Computed values

Rh1 Sc6 Te2 (space group P-62m) was studied in PBE, where its theoretical band gap equals 0.0 eV. In the lab, it shows a band gap of 0 eV (a metal, no gap).